At the r2SCAN level, B$_4$Ca$_2$Ni$_2$Rh$_3$ in Fmmm, No. 69 shows an average volume per atom of 13 A^3/atom.
According to r²SCAN+rVV10, Co$_4$Pt in Immm, No. 71 has an average volume per atom of 12 A^3/atom.
At the r²SCANh level, CdCsP in P4/nmm, No. 129 shows a calculated band-gap energy of 1.2 eV.
At the r2SCAN level, WTi3C4 in Amm2 shows an average DOS within approximately ±0.2 eV of the Fermi level of 0.401 states/eV per atom.
According to vdW-DF-cx, SrGaP in P4/nmm has an average DOS within approximately ±0.2 eV of the Fermi level of 0.220 states/eV per atom.
At the SCAN level, AlBGaSb$_3$ in C222$_1$, No. 20 shows an average volume per atom of 25 A^3/atom.
According to r2SCAN, CdK$_2$S$_4$Th in P2/m, No. 10 has an avg. distance from S to its 3 NNs of 2.805 angstrom.
According to r²SCAN+D3(BJ)-ATM, La$_2$O$_7$Si$_2$ in C2/m, No. 12 (remark: without LO-TO splitting) has a highest phonon wavenumber at q = 0 (without LO–TO splitting) of 1025 1/cm.
According to PBEsol, Cd$_3$Sn in Pm$\bar{3}$m, No. 221 (remark: doubtful) has an average DOS within approximately ±0.2 eV of the Fermi level of 0.445 states/eV per atom and a mean Fermi speed of 11.83 10⁵ m/s.
According to optB88-vdW, monoclinic Cu$_2$GeS$_3$ (remark: doubtful: the gap is so narrow that the bands may be crossed or inverted) has a calculated minimum direct energy gap of 0.117 eV. As measured, it has a band gap of 1.59 eV (exciton photoluminescence).
According to r²SCAN+D3(BJ), YLu2F3Br6 in C2/m (+1% uniaxial strain along [001]) has a strain energy E$_s$ of 0.321 meV/atom and a uniaxial stress (+ tensile, − compressive) of 0.374 GPa.
According to r2SCAN, Al$_2$Co$_2$GaIr in I4/mmm, No. 139 has an average volume per atom of 12 A^3/atom.